{"formula": "lithium gallium disulfide", "sg": "#160", "xc": "PBE+D3", "volume [Å³/atom]": 19.7, "observed": "LiGaS2 (Pna21): volume = 20.01 Å³/atom (diffraction)"}
{"formula": "PbSiGe2", "sg": "#31", "xc": "PET-OMAD-S (machine-learned potential)", "bulk modulus [GPa]": 54}
{"formula": "ThCu2Ge2", "case": "slab cut parallel to the (100) plane, ~8 Å thick, indexed on the ordered crystal's axes, outermost Cu replaced by Au", "xc": "r2SCAN+SOC", "work function [eV]": 4.59}
{"formula": "Si2AsP3O14", "sg": "P1", "xc": "DFT-PBEsol", "hole mass (harmonic mean over directions) [m_e]": 2.401, "energy of mixing from SiP2O7 and SiAs2O7 in the P21/c structure [meV/atom]": 8.128}
{"formula": "nickel tungsten oxide(001) slab", "sg": "#13", "case": "9.9 Å thick layer", "xc": "PBE+U", "largest spin moment on one atom [μB]": 1.785}
{"formula": "PtBiSb", "sg": "R3", "case": "Si substituting for Sb (site 2 of 2), 1 in 8", "xc": "TPSS", "remark": "doubtful: it includes the strain energy of another functional's geometry", "substitution energy [eV]": 0.42}
{"formula": "GeBi2Te4", "sg": "#160", "xc": "rev-vdW-DF2", "energy of formation [eV/atom]": -0.17, "observed": "GeBi2Te4 (alloy, R-3m): formation enthalpy = -114 kJ/mol (quantitative DTA)"}
{"formula": "Cd2HfGeO6", "sg": "#146", "xc": "MACE-MPA-0+D3(BJ) (machine-learned potential)", "energy of formation [eV/atom]": -2.18}
{"formula": "Cd2Zn2S3Te", "sg": "Pmm2", "case": "neutral Zn vacancy (next to 2 S and 2 Te), 32-atom cell", "xc": "DFT-PBE", "remark": "doubtful: the moment doesn't fit the electron count, so bands are partly filled on this k-mesh", "theoretical widest gap near the Fermi level [eV]": 0.818, "theoretical gap between filled and empty levels [eV]": 0.000}
{"formula": "SnSi4C5", "sg": "#119", "case": "neutral missing carbon atom (site 1 of 3), 50-atom cell, μ_i = μ_i(pure element)", "xc": "DFT-PBE", "defect formation energy [eV]": 4.51}
{"formula": "BiSbSeTe2", "sg": "#10", "case": "2D sheet, number of layers: 2", "xc": "r2SCAN+D3(BJ)", "cleavage energy [J/m2]": 0.31}
{"formula": "TiSSe", "case": "sheet", "xc": "rev-vdW-DF2", "remark": "doubtful", "work function [eV]": 5.57}
{"formula": "ScAlO3", "sg": "R3c", "case": "neutral O vacancy, 40-atom cell", "xc": "LAK", "theoretical widest gap near the Fermi level [eV]": 2.729, "theoretical gap between filled and empty levels [eV]": 2.426}
{"formula": "GeAlAsSe(110) slab", "sg": "#123", "case": "5.5 Å thick layer", "xc": "rVV10", "theoretical band gap [eV]": 0.00}
{"formula": "Na4BaSrCd2Sb4", "sg": "#6", "xc": "DFT-PBEsol", "shear modulus (Hill average) [GPa]": 14.65, "Young's modulus (Hill average) [GPa]": 37.95, "highest zone-centre vibration of the computed cell [cm⁻¹]": 187.6, "energy of mixing from Na2SrCdSb2 and Na2BaCdSb2 in the Pmc21 structure [meV/atom]": 1.189, "Poisson's ratio (Hill average)": 0.295, "longitudinal speed of sound in a polycrystal [km/s]": 3.236}
{"formula": "GeSb2SeTe3", "sg": "#160", "case": "biaxially strained by -1.5% in the ordered crystal's own (0001) plane", "xc": "DFT-r2SCAN", "theoretical gap between filled and empty levels [eV]": 0.121}
{"formula": "InAlPAs(11-20) slab", "sg": "#160", "case": "4.1 Å thick layer", "xc": "DFT (LDA)", "electron affinity [eV]": 3.97}
{"formula": "HfZr5N6(010) slab", "sg": "#12", "case": "14.5 Å thick layer", "xc": "DFT-r2SCAN", "density of states within about 0.2 eV of the Fermi level [states/eV per atom]": 0.356}
{"formula": "CuZn(10-10) slab", "sg": "#166", "case": "5.3 Å thick layer", "xc": "DFT-PBEsol", "remark": "doubtful", "density of states within about 0.2 eV of the Fermi level [states/eV per atom]": 0.353}
{"formula": "InAl2N3(110) slab", "sg": "#36", "case": "9.8 Å thick layer", "xc": "PW91", "theoretical smallest direct gap [eV]": 1.714}
{"formula": "B2 FeCo", "sg": "#221", "xc": "DFT-PBEsol", "net moment [μB/atom]": 2.25, "observed": "saturation moment per atom = 2.5 μB (0 K)"}
{"formula": "cubic cadmium difluoride(111) slab", "case": "12.5 Å thick layer", "xc": "DFT-r2SCAN", "electron affinity [eV]": 4.74, "observed": "CdF2 (fluorite, Fm-3m): electron affinity = 4 eV (single crystal, photoemission yield)"}
{"formula": "CoCu", "sg": "#187", "xc": "MACE-MPA-0 (machine-learned potential)", "shear modulus (Hill average) [GPa]": 59.22, "Young's modulus (Hill average) [GPa]": 158.4, "elastic constant C11 [GPa]": 278.5, "elastic constant C12 [GPa]": 175.1, "elastic constant C13 [GPa]": 74.32, "elastic constant C33 [GPa]": 273.1}
{"formula": "2H beta-gallium monoselenide", "case": "2D sheet, number of layers: 2", "xc": "r2SCAN+D3(BJ)", "mean distance to the nearest neighbour [Å]": 2.445, "height between the outermost atoms [Å]": 12.81, "mean spacing of the layers [Å]": 8.062}
{"formula": "In2SeS", "sg": "#8", "case": "2D sheet, layer number N = 1", "xc": "PBE+D3(BJ)", "remark": "doubtful", "ionization energy [eV]": 6.21}
{"formula": "AuInTe2(11-20) slab", "sg": "#160", "case": "4.5 Å thick layer", "xc": "DFT-PBE", "remark": "doubtful: it includes the strain energy of another functional's geometry", "surface energy [J/m2]": 0.09}
{"formula": "monoclinic HfO2", "sg": "P21/c", "xc": "HSE06@PBE", "theoretical widest gap near the Fermi level [eV]": 5.899, "theoretical gap between filled and empty levels [eV]": 5.899, "observed": "band gap = 5.8 eV (monoclinic)"}
{"formula": "L10 AuAg(110) slab", "case": "10.3 Å thick layer", "xc": "DFT-PBEsol", "density of states within about 0.2 eV of the Fermi level [states/eV per atom]": 0.277}
{"formula": "HfGe2N4", "sg": "#227", "xc": "DFT-PBE", "hole mass (harmonic mean over directions) [m_e]": 0.884, "energy of mixing from Ge3N4 and Hf3N4 in the Fd-3m structure [meV/atom]": 152.4}
{"formula": "Cu7Ni5Al4", "sg": "P-43m", "xc": "PET-OMat-S (machine-learned potential)", "energy of formation [eV/atom]": -0.29}
{"formula": "Li2NbBiO6", "sg": "#146", "xc": "MACE-MPA-0 (machine-learned potential)", "elastic Debye temperature [K]": 332.2}
{"formula": "Cs2RbSn3I9", "sg": "#164", "xc": "PBE+D3", "remark": "doubtful: it includes the strain energy of another functional's geometry", "energy of formation [eV/atom]": -1.23}